DFT results

Calculations on tungsten disilicide (WSi2) [Pnma, orthorhombic] with MS0 yield a V/N of 14 A^3/atom. As measured, WSi2 (I4/mmm) has a volume of 13.48 Å³/atom (diffraction).

Calculations on Ti2CoPd2Si4 [P-3m1, trigonal] (uniaxially strained by +1.6% along [11-20]) with HSE06 hybrid DFT yield a calculated band gap E_g of 0.0 eV.

Calculations on CdZn4S2Se3 [Imm2, orthorhombic] with r²SCAN0 yield a calculated band gap E_g of 3.3 eV.

Calculations on hcp ruthenium with LAK yield a DOS near E_F (about ±0.2 eV) of 0.802 states/eV per atom and an average electron speed at the Fermi level of 6.790 10⁵ m/s.

Calculations on Ge [C2/m] with WC yield a calculated band gap E_g of 0.0 eV.

Calculations on BaIn2O4 [R-3m, rhombohedral] with PET-OMAD-S+D3(BJ) (machine-learned potential) yield a V/N of 17 A^3/atom. As measured, BaIn2O4 (P21/c) has a volume of 14.68 Å³/atom (diffraction).

With DFT (PBEsol), we obtain for BaMgNi5P2 [P4/mmm, tetragonal] (+1% strain along [110], no Poisson relaxation) a DOS near E_F (about ±0.2 eV) of 0.659 states/eV per atom, an energy difference ΔE with respect to the unstrained lattice of 0.405 meV per atom and a uniaxial stress (tension positive) of 0.952 GPa.

With rev-vdW-DF2, we obtain for Ga3AlSe2S2 [P3m1, trigonal] (+2.4% strain along [1-100], no Poisson relaxation) an electron effective mass m* of 0.16 m₀.

Calculations on LuCoGa5 [P4/mmm, tetragonal] with OFR2 yield a DOS near E_F (about ±0.2 eV) of 0.274 states/eV per atom.

With DFT-LDA, we obtain for Mo3Ta5 [P4/mmm] a V/N of 16 A^3/atom.

Calculations on Ir2Co2PdAl5 [C2/m, monoclinic] with r2SCAN meta-GGA yield a total magnetic moment per atom of 0.2 μ_B/atom.

Calculations on MgCd6ZnS8 [P-42m, tetragonal] (2 GPa) with GW (G0W0@r²SCAN) yield a calculated minimum direct band gap of 2.735 eV.